Calculated properties

Task: estimate the vdW-DF-cx result for ordered Ta0.5Nb0.5C (P3m1) (lattice parameters set to TaNbN2 values).
Answer: computed energy gap 0.00 eV

Task: estimate the r2SCAN result for HgP4 (P21/c).
Answer: density 4.960 g cm⁻³, nearest-neighbor distance averaged over all atoms 2.244 Å, a 5.507 Å, unit-cell edge length b 5.257 Å, c-axis lattice parameter 7.834 Å and interaxial angle β in the conventional cell 106.7 degrees

Q: What does PBEsol give for Sc2CuS4 (I4/mmm)?
A: The formation energy is -1.01 eV/atom.

Task: estimate the PBEsol+D3(BJ) result for orthorhombic mercuric oxide.
Answer: orientationally averaged effective hole mass (harmonic average) 1.240 mₑ

As measured, ZnCl2 (P21/c) has a volume of 25.33 Å³/atom (diffraction).
Q: What does PBE+D3(BJ) give for ZnCl2 (zinc chloride) (R-3m)?
A: The mean atomic volume is 21.3 A^3/atom.

Task: estimate the PBE result for SnGeSi4N8 (Pm).
Answer: distance from tin to the closest atom in its first coordination shell 1.956 Å and longest center-to-vertex distance in the Sn coordination polyhedron 2.037 Å

As measured, Rh (Fm-3m) has a C44 of 184 GPa (fcc, 300 K).
Q: What does PBE give for fcc rhodium?
A: The c44 is 189.9 GPa.

Q: What does HSE06 give for a sheet of Sb2Te3 (antimony telluride)?
A: The computed energy gap is 0.99 eV.

Task: estimate the PBE result for BiSc2N3 (Immm).
Answer: electron band mass 0.72 mₑ

Q: What does LDA give for ordered SrHf0.5Zr0.5O3 (P4/mcc)?
A: The formation energy is -3.92 eV/atom.

In the lab, unstrained LiNbS2 (P63/mmc) shows a = 3.331, c = 12.9 Å.
Q: What does PBEsol give for 2H-LiNbS2 (P63/mmc) (-3.6% uniaxial strain along [11-20])?
A: The a is 3.320 Å, the c-axis lattice parameter is 12.97 Å, the density is 4.503 g cm⁻³, the nearest-neighbor distance averaged over all atoms is 2.471 Å, the distance from sulfur to the closest atom in its first coordination shell is 2.457 Å and the longest center-to-vertex distance in the S coordination polyhedron is 2.540 Å.

Task: estimate the PBE result for ZnS (P3m1) (+1.2% biaxial strain in the (0001) plane).
Answer: strain along the (0001) plane normal -0.720 %

Task: estimate the EAM (force field) result for Fe3Co2Ni (Cmmm) ((010)-plane biaxial strain: +1.5%) (remark: doubtful: it relaxed to a cell whose proportions differ from the given one's by over 8%).
Answer: mean atomic volume 11.6 A^3/atom

Q: What does PBE+D3 give for Ge2N2O (Cmc21) ((001)-plane biaxial strain: +1.5%) (remark: doubtful)?
A: The orientationally averaged effective hole mass (harmonic average) is 1.668 mₑ.

Q: What does PBE give for MnFe2CoPd2 (P2/m)?
A: The avg. NN distance at the Pd site (13 neighbors) is 2.752 Å.

Q: What does r²SCAN+SOC give for Ti2PtCu (P4/mmm) (remark: doubtful: it includes the strain energy of another functional's geometry)?
A: The formation energy is -0.48 eV/atom.